Computed values

- BeCaTe3Zn (P3m1): AFQMC cohesion energy 3.061 eV/atom
- CoRh7 (Fm-3m): DFT-PBEsol (remark: not the ground state) mean atomic volume 13.2 Å3/atom
- Ba2LaHfO6 (C2/m): OFR2 mean atomic volume 16.3 Å3/atom
- ordered Cd0.25Hg0.75Te (R3m), 1.5 GPa: HISS computed lowest direct bandgap 0.643 eV
- FH3K2Mg (Immm), under biaxial strain of +2% in the (001) plane: DFT-r2SCAN longest center-to-vertex distance in the K coordination polyhedron 2.901 Å, strain perpendicular to the (001) plane -1.218 %
- Al4CoRh2 (R-3m): r2SCAN+rVV10 ΔE_f -0.76 eV/atom
- AgNb3O8 (C2/c): TM (remark: doubtful: it includes the strain energy of another functional's geometry) ΔE_f -2.39 eV/atom
- MoP (Cmcm): rev-vdW-DF2 (remark: doubtful: it includes the strain energy of another functional's geometry) ΔE_f -0.38 eV/atom
- Au2MgSnTe4 (I-4): SevenNet-l3i5 (machine-learned potential) mean atomic volume 33.8 Å3/atom
- AlSn3C3N (Pm): LAK computed electronic band gap 1.63 eV
- Ag3Te4V (P-43m): DFT-PBEsol mean atomic volume 30.8 Å3/atom
- Al2Pt3Sr (P6/mmm): DFT-PBEsol minimum optical phonon frequency ω_min at the Γ point (imaginary modes negative) 46.42 cm^-1
- AlGe3Sr2 (P-6m2): DFT-r2SCAN intraband plasma frequency ω_p (isotropic average) 4.322 eV, intraband plasma energy for polarisation parallel to the basal plane 4.902 eV, Drude plasma energy ħω_p along the c axis 2.823 eV, orientation-averaged ρλ product 19.59 10⁻¹⁶ Ω m², ab-plane ρ × λ 15.71 10⁻¹⁶ Ω m², (ρλ)_c 38.71 10⁻¹⁶ Ω m²
- GaRuSr2 (R3m), under biaxial strain of +0.75% in the (0001) plane: DFT-HSE06 mean atomic volume 33.4 Å3/atom
- Cd3HgS2Se2 (R3m): Stillinger-Weber (force field) mean atomic volume 26.3 Å3/atom
- AgO4Sr2 (I4/mmm): MACE-MPA-0 (machine-learned potential) mean atomic volume 15.1 Å3/atom
- ordered GeSe0.5Te0.5 (R3m), [1-100] axis strained by +3%, remaining dimensions unchanged: r2SCAN+rVV10 mean nearest-neighbour distance 2.686 Å, shortest center-to-vertex distance in the Ge coordination polyhedron 2.609 Å, longest center-to-vertex distance in the Ge coordination polyhedron 2.794 Å
- IrCu (R-3m): optB88-vdW (remark: without LO-TO splitting) top zone-centre optical mode 246 cm^-1
- BaP3W (C2/m): DFT-r2SCAN mean atomic volume 25.7 Å3/atom
- Al4GeSiO10 (Amm2): SevenNet-0+D3(BJ) (machine-learned potential) mean atomic volume 9.7 Å3/atom
- C4Si3Zr (Amm2): DFT-PBEsol m_e* 0.46 m0
- In5NP4 (Imm2): DFT-PBEsol computed electronic band gap 0.00 eV
- Mg2CdZnO4 (R3m), +3% uniaxial strain along [0001]: DFT-PBEsol length of lattice vector a 3.043 Å, length of lattice vector c 31.42 Å, calculated density 5.742 g/cc, mean nearest-neighbour distance 2.159 Å, shortest center-to-vertex distance in the O coordination polyhedron 2.118 Å, longest center-to-vertex distance in the O coordination polyhedron 2.346 Å
- MnP-type NiSi: MS-B86bl (remark: doubtful: it includes the strain energy of another functional's geometry) ΔE_f -0.48 eV/atom; vs experimental value: formation enthalpy -86.3 kJ/mol
- Al4In3Sb7 (R3m): PET-OMAD-S (machine-learned potential) bulk elastic modulus 46 GPa
- MoNb3 (Immm): DFT-r2SCAN (remark: without LO-TO splitting) top zone-centre optical mode 235 cm^-1
- CaZrGeO5 (P-1): r2SCAN+rVV10 (remark: doubtful: it includes the strain energy of another functional's geometry) ΔE_f -3.07 eV/atom
- Ge2Sr (I4_1/amd): HSEsol DOS within ~0.2 eV of E_F 0.321 states/eV per atom
- BaClO6RbSr (R3m): DFT-r2SCAN (remark: without LO-TO splitting) top zone-centre optical mode 688 cm^-1
- Cl4CoCs2F2 (I4/mmm): DFT-r2SCAN (remark: doubtful: the run may have ended in a false, metastable or unconverged electronic or spin state) calculated density 3.432 g/cc, mean nearest-neighbour distance 2.416 Å, length of lattice vector c 10.53 Å, average F nearest-neighbor distance 1.827 Å, average Cl nearest-neighbor distance 2.316 Å
- AgAu (P4/nmm): DFT-PBEsol computed electronic band gap 0.00 eV
- Ag2Cl6NaSc (R3): HSEsol+SOC computed electronic band gap 4.24 eV